Computed values

## Sn3ZnO4 in Cm
rev-vdW-DF2 results
calculated density: 6.069 g/cc
average nearest-neighbor distance: 2.157 Å
lattice parameter a: 5.523 Å
lattice constant b: 4.188 Å
c: 22.97 Å
conventional unit-cell parameter β: 90.72 degrees

## cubic Mo1 Pt1 in Pm-3m, no. 221
DFT-PBEsol results
calculated density: 15.60 g/cc
average nearest-neighbor distance: 2.720 Å
lattice parameter a: 3.140 Å
average distance from the Mo site to its 8 nearest neighbors: 2.720 Å
experiment: Mo1 Pt1 (phase not stated): density = 15.7 g/cm³ (approximate)

## trigonal Al1 In1 N3 Sc1 in P3m1, no. 156, 17% unlike-species pairs, P3m1 ordering
DFT (r2SCAN) results
calculated density: 5.887 g/cc
average nearest-neighbor distance: 2.179 Å
lattice parameter a: 3.121 Å
c: 30.60 Å

## rhombohedral Hf1 Ni2 O6 Sn1 in R3, no. 146
DFT-PBE results
calculated density: 7.383 g/cc
average nearest-neighbor distance: 2.055 Å
lattice parameter a: 5.316 Å
c: 14.07 Å
average distance from the Sn site to its 6 nearest neighbors: 2.123 Å

## rhombohedral stannic oxide in R32, no. 155
DFT-PBE results
calculated density: 3.105 g/cc
average nearest-neighbor distance: 1.960 Å
lattice parameter a: 9.490 Å
c: 9.300 Å
average distance from the Sn site to its 4 nearest neighbors: 1.963 Å
experiment: SnO2 (tetragonal, P42/mnm): density = 6.9 g/cm³

## spinel trinickel tetrasulfide
DFT (r2SCAN) results
calculated density: 4.886 g/cc
average nearest-neighbor distance: 2.197 Å
lattice parameter a: 9.388 Å
average distance from the Ni site to the atoms in its nearest-neighbour shell: 2.246 Å
experiment: density = 4.77 g/cm³ (polydymite), a = 9.48 Å

## rhombohedral octalithium stannate in R-3, no. 148
DFT-PBEsol results
calculated density: 3.418 g/cc
average nearest-neighbor distance: 1.923 Å
lattice parameter a: 5.457 Å
c: 15.28 Å
average distance from the Sn site to its 6 nearest neighbors: 2.101 Å
experiment: a = 5.464, c = 15.267 Å (diffraction)

## tetragonal Bi2 I1 S4 Sc1 in P4/mmm, no. 123
DFT (r2SCAN) results
calculated density: 4.439 g/cc
average nearest-neighbor distance: 2.776 Å
lattice parameter a: 4.701 Å
c: 12.15 Å
average distance from the Bi site to its 4 nearest neighbors: 2.698 Å

## hexagonal S4 Se4 Ti1 W3 in P-6m2, no. 187
PBE+D3(BJ) results
calculated density: 7.683 g/cc
average nearest-neighbor distance: 2.474 Å
lattice parameter a: 3.239 Å
c: 24.83 Å
average distance from the Ti site to its 6 nearest neighbors: 2.515 Å

## tetragonal C1 Si3 in P-4m2, no. 115
DFT-PBEsol results
calculated density: 2.742 g/cc
average nearest-neighbor distance: 2.052 Å
lattice parameter a: 3.411 Å
c: 5.010 Å
average distance from the C site to its 4 nearest neighbors: 1.978 Å

## cubic Cr1 Mn1 Ti2 in Fm-3m, no. 225
DFT (LDA) results
calculated density: 6.676 g/cc
average nearest-neighbor distance: 2.539 Å
lattice parameter a: 5.864 Å
average distance from the Ti site to its 8 nearest neighbors: 2.539 Å

## trigonal Ag1 F3 K2 in P-3m1, no. 164
DFT-PBEsol results
calculated density: 3.945 g/cc
average nearest-neighbor distance: 2.551 Å
lattice parameter a: 3.685 Å
c: 8.701 Å
average distance from the K site to its 6 nearest neighbors: 2.624 Å

## trigonal Al4 S1 Se2 Te1 in P3m1, no. 156
PBE+D3(BJ) results
calculated density: 3.525 g/cc
average nearest-neighbor distance: 2.472 Å
lattice parameter a: 3.771 Å
c: 16.28 Å
average distance from the Al site to its 4 nearest neighbors: 2.498 Å

## rhombohedral Al1 Cu1 in R-3m, no. 166
DFT-PBE results
calculated density: 5.447 g/cc
average nearest-neighbor distance: 2.610 Å
lattice parameter a: 2.784 Å
c: 12.34 Å
minimum nearest-neighbour distance for Cu: 2.610 Å
experiment: Al1 Cu1 (η, C2/m): density = 5.31 g/cm³

## orthorhombic Al1 As3 In2 in Imm2, no. 44
DFT-PBEsol results
calculated density: 5.081 g/cc
average nearest-neighbor distance: 2.514 Å
lattice parameter a: 4.201 Å
lattice constant b: 12.60 Å
c: 5.945 Å
average distance from the Al site to its 4 nearest neighbors: 2.471 Å

## CSi9 in R3m
DFT-PBEsol results
calculated density: 2.430 g/cc
average nearest-neighbor distance: 2.214 Å
lattice parameter a: 3.701 Å
c: 45.77 Å
average distance from the C site to its 4 nearest neighbors: 2.130 Å